DFT results

VBiSe4 [P-6m2], +0.5% biaxial strain in the (0001) plane by PBE+D3(BJ) => cell volume per atom 23.1 Å³/atom
PdTeSe [C2/m] by GGA-PBE => cell volume per atom 22.8 Å³/atom
AlAgCo2 [Fm-3m] by PET-OMat-S (machine-learned potential) => cell volume per atom 13.0 Å³/atom
ReZnN2 [P63/mmc] by r²SCAN => cell volume per atom 10.5 Å³/atom
TeSe3 [P4/mmm] by GGA-PBEsol => cell volume per atom 24.0 Å³/atom
GaCuS2 [P4/mmm], -0.8% uniaxial strain along [001] by PBE+D3(BJ) => cell volume per atom 15.4 Å³/atom [experiment: unstrained GaCuS2 (I-42d): volume = 18.75 Å³/atom (diffraction)]
SnCSi6 [P-42m] by RPBE => cell volume per atom 19.3 Å³/atom
ScAsSe2Te [R3m] by PBE+D3(BJ) => cell volume per atom 24.2 Å³/atom